Benchmark for In2Sb2C4N2H16Se7 (C2/c)

### Volume
| source | value | notes |
|---|---|---|
| lab | 15.86 Å³/atom | 296 K, diffraction |
| r2SCAN+rVV10 | 15.53 Å³/atom | calculated |